Calculated properties

GeTi2O6 (space group C2) / MACE-MPA-0 (machine-learned potential) / Hill shear modulus: 17.03 GPa / Hill-averaged Young's modulus: 39.51 GPa / VRH Poisson's ratio: 0.160 / polycrystalline longitudinal sound velocity: 3.960 km s⁻¹ / transverse wave speed c_T in a polycrystalline solid: 2.520 km s⁻¹ / Debye temperature from elastic constants: 313.7 K
GeSSe, 2D sheet, on the lattice of PtSSe / PBE+rVV10L / E_vac − E_CBM: 5.91 eV
sodium manganese(III) oxide (space group P1̄), -2.4% biaxial strain in the (001) plane / LDA / net magnetic moment μ: 0.00 μ_B/atom
ordered ZnS₀.₂Se₀.₈ (space group R3m), +1% biaxial strain in the (0001) plane / PBEsol / (0001) out-of-plane strain: -0.648 %
La8Te (space group P-62m), +4.5% shear strain between [11-20] and [1-100] / PBE / calculated band gap E_g: 0.00 eV
PbZrCl6 (space group Pmma) / optB88-vdW / calculated band gap E_g: 0.00 eV
rock-salt germanium(II) sulfide / SCAN / average volume per atom: 19.5 Å³ per atom [experiment: GeS (Pnma): volume 20.48 Å³/atom (diffraction)]
2H-aluminium nitride / GW (G0W0 from PBE) / calculated band gap E_g: 5.65 eV [experiment: band gap 6.2 eV (2H, 300 K)]
Zn₃Be₃S₄Se₂ (space group Cm), +1% uniaxial strain along [001], other dimensions held / PBE / average nearest-neighbor distance: 2.198 Å / shortest S–neighbor distance in the first coordination shell: 2.103 Å / first-shell S bond distance (max.): 2.393 Å
platinum(IV) sulfide (space group P3̄m1), +2% biaxial strain in the (0001) plane, other dimensions held / LDA / calculated band gap E_g: 0.00 eV [experiment: unstrained PtS2 (P-3m1): band gap 0.95 eV (layer-type structure)]
Au₂La (space group Imma) / PBE / DOS within ~0.4 eV of E_F: 0.705 states/eV per atom
LiGaTe2 (space group R3m) / MACE-MPA-0 (machine-learned potential) / c44: 9.59 GPa
ordered In₀.₄Ga₀.₄Al₀.₂Sb (space group R3m), -0.75% biaxial strain in the (0001) plane / PBE / a: 4.485 Å / lattice parameter c: 55.56 Å / mass per unit volume: 5.171 g cm⁻³ / average nearest-neighbor distance: 2.732 Å / shortest Ga–neighbor distance in the first coordination shell: 2.687 Å / first-shell Ga bond distance (max.): 2.727 Å
WSeTe, sheet / PBE (remark: without LO-TO splitting) / maximum zone-center phonon frequency (no LO-TO splitting): 273 1/cm
HfPtS4 (space group P2/m), +3% biaxial strain in the (100) plane / r²SCAN+D3(BJ) / average volume per atom: 21.3 Å³ per atom
ordered In₀.₄Ga₀.₄Al₀.₂N (space group Imm2), +2% biaxial strain in the (001) plane / PBEsol / CBM effective mass: 0.11 m₀
ordered InAs₀.₅Sb₀.₅ (space group P4̄m2) / r2SCAN (remark: without LO-TO splitting) / maximum zone-center phonon frequency (no LO-TO splitting): 197 1/cm
CsO₃Cl (space group R3m), -0.75% biaxial strain in the (11-20) plane / PET-OMat-S (machine-learned potential) / average volume per atom: 21.2 Å³ per atom [experiment: unstrained CsO3Cl (R3m): volume 19.67 Å³/atom (298 K, diffraction)]
Fe₂InAgTe₄ (space group I4̄2m), -1.5% biaxial strain in the (001) plane / PBEsol / DOS within ~0.2 eV of E_F: 0.899 states/eV per atom / max. atomic spin moment m_s: 2.783 Bohr magnetons / E(ε) − E(0): 1.832 meV atom⁻¹ / mean in-plane stress (negative in compression): -0.623 GPa
RbK₃SeO₄ (space group R3m) / rev-vdW-DF2 / calculated band gap E_g: 1.58 eV
τ-AlMn (space group P4/mmm) / PBE (remark: without LO-TO splitting) / maximum zone-center phonon frequency (no LO-TO splitting): 328 1/cm
niobium disulphide, 2D sheet / PBEsol / lowest zone-center optical phonon frequency (negative if imaginary): 215.7 1/cm
WGeSi (space group Cmcm), +0.8% uniaxial strain along [100] / LDA / a: 4.624 Å / length of lattice vector b: 7.953 Å / lattice parameter c: 4.580 Å / mass per unit volume: 11.22 g cm⁻³ / average nearest-neighbor distance: 2.613 Å / shortest W–neighbor distance in the first coordination shell: 2.617 Å
calcium dichloride (space group Fm3̄m), +3% biaxial strain in the (001) plane / AM05 / average volume per atom: 26.1 Å³ per atom [experiment: unstrained CaCl2 (Pnnm): volume 28.09 Å³/atom (diffraction)]